germanium monoarsenide [P6₃mc] was studied in HSE06, where its computed band gap equals 0.00 eV. Experiment gives GeAs (monoclinic layered, C2/m) a band gap of 0.8 eV (single crystal, 77 K, scanning tunnelling spectroscopy).

Within HSEsol, RbK₂Ag₃P₂ [R3̄m] is found to have a computed band gap of 1.71 eV.

Ba2BeF6 [I4/mmm] was studied in r2SCAN0, where its computed band gap equals 10.70 eV.

Ta₂BeB [Amm2] was studied in PBE, where its computed band gap equals 0.00 eV.

Within HSE06, Pd₂Se₃S [P1̄] is found to have a computed band gap of 0.61 eV.

Within HSE06, CaThI₄ [P3m1] is found to have a computed band gap of 0.83 eV.

double perovskite Ba₂LuBiO₆ was studied in HSE06, where its computed band gap equals 3.43 eV.

Within r2SCAN+rVV10, BaBi2 [Cmcm] is found to have a computed band gap of 0.00 eV.